First-principles data

Within r2SCAN+SOC, Ir4Y2Ge3Si (space group P-4m2) is found to have a DOS near EF (about ±0.4 eV) of 0.438 states/eV per atom.
Within HSE12s, a neutral vacancy on the silicon sublattice in Al4PtSi (space group P4/mmm) (24-atom cell) is found to have a DOS near EF (about ±0.4 eV) of 0.257 states/eV per atom.
Zn4Mg4SeTe7 (space group Pmm2) was studied in B3LYP, where its arithmetic mean of the Voigt and Reuss shear moduli equals 18.83 GPa, its isotropic Young's modulus in the Voigt–Reuss–Hill (VRH) scheme equals 48.65 GPa, its Γ-point frequency of the computational cell's topmost phonon branch equals 295.1 cm-1, its Voigt-Reuss-Hill Poisson ratio ν_VRH equals 0.292, its aggregate compressional wave velocity VP equals 3.830 km/s and its polycrystalline shear wave velocity equals 2.077 km/s.
A germanium atom occupying an antimony lattice site in A15 V3Sb (1 in 8) was studied in PBEsol, where its ΔE_sub equals -0.40 eV.
Ti2CSb(10-10) (space group P6_3/mmc) (13.9 Å film) was studied in LDA, where its workfunction equals 2.89 eV.
The (100) surface of LaCo2SiP (space group I4mm) (5.9 Å film) was studied in r2SCAN, where its DOS near EF (about ±0.2 eV) equals 0.546 states/eV per atom, its electron spin polarization in an energy window around EF equals -2.72 % and its largest atomic spin magnetic moment equals 0.485 μB.
Within HSE06, TlSr(110) (space group Pm-3m) (11.4 Å film) (remark: doubtful: it includes the strain energy of another functional's geometry) is found to have an E_surf of 0.51 J m-2.
Ru2TaZrBa4O12 (space group R-3m) was studied in HSE06, where its net spin moment equals 0.15 μB/atom.
Within MN12-SX, AlB2-type WB2 is found to have a theoretical Eg of 0.00 eV. In the lab, WB2 (P63/mmc) shows a band gap of 0 eV (metallic, no gap).
Within LDA, a (100) thin film of Mo2Y2Ge2C (about 9 Å thick (on the ordered crystal's own axes), with Cr for the outermost Mo) is found to have a net spin moment of 0.42 μB/atom.
InLaCa2SeS3 (space group Pm) was studied in r2SCAN0, where its theoretical Eg equals 1.20 eV.
Ga4Cu2NiSr(10-10) (space group R-3m) (5.9 Å film) was studied in r2SCAN, where its workfunction equals 4.02 eV.